Computed values

- CuO [Fm-3m]: PBEsol density of states at the Fermi level 0.705 states/eV per atom, mean magnitude of the group velocity on the Fermi surface 4.794 10⁵ m/s
- SnSiC2 [P-4m2], +1.5% biaxial strain in the (110) plane: GW (G0W0 from PBE) calculated band-gap energy 1.44 eV
- MnCuB8 [C2/m]: PBEsol total magnetic moment per atom 0.05 μB/atom
- NiB2O4F [P32]: r²SCAN total magnetic moment per atom 0.24 μB/atom
- WNbS2Te2 [P-6m2]: LDA (remark: doubtful: it includes the strain energy of another functional's geometry) formation energy per atom -0.64 eV atom⁻¹
- B1 magnesium sulphide, +5.4% shear strain between [001] and [110]: PBE mean nearest-neighbour distance 2.615 Å, minimum first-shell coordination distance d_min of Mg 2.615 Å, longest Mg–X distance (X = first-shell neighbor) 2.616 Å
- Sn4S5Se3 [Cm], Cm order with 46% unlike pairs: LDA calculated minimum direct band gap 0.710 eV; vs experimental value: SnS1.25Se0.75 (alloy, P-3m1): optical gap = 1.71 eV (300 K, piezoreflectance)
- PbSnS2 [R-3m]: vdW-DF-cx ΔE (vs. C2/m phase) -0.40 meV per atom
- Ti3Pt3Ge2Si [P3m1]: PBE V/N 17.6 Å3/atom
- zinc selenate [Cmcm]: PBE0@PBE calculated band-gap energy 4.53 eV
- Bi5SbS9, sheet, +1% biaxial strain in its plane: PBEsol elastic strain energy 1.481 meV per atom, average in-plane stress (tensile positive) 0.904 N/m
- rock-salt tin monotelluride: PBEsol v_t (polycrystal) 2.184 km s⁻¹, Debye temperature from elastic wave velocities 229.1 K; vs experimental value: transverse speed of sound = 1750 m/s (ultrasonic pulse echo), Debye temperature = 132 K (cubic)
- Cd3S2Se [I-4m2]: PET-MAD-S 1.6 (machine-learned potential) V/N 26.5 Å3/atom
- In5GaAl2N8 [Cm], -3.6% biaxial strain in the (001) plane: PBEsol V/N 13.0 Å3/atom
- TaNbO5 [Pmn21], +3% biaxial strain in the (001) plane, other dimensions held: PBEsol mean nearest-neighbour distance 1.887 Å, minimum first-shell coordination distance d_min of O 1.782 Å, longest O–X distance (X = first-shell neighbor) 2.219 Å
- rhombohedral graphite (carbon) [R-3m], started as R-3m (form 2): LDA (VWN) (remark: doubtful: it includes the strain energy of another functional's geometry) ΔE (vs. P63/mmc phase) 0.22 meV per atom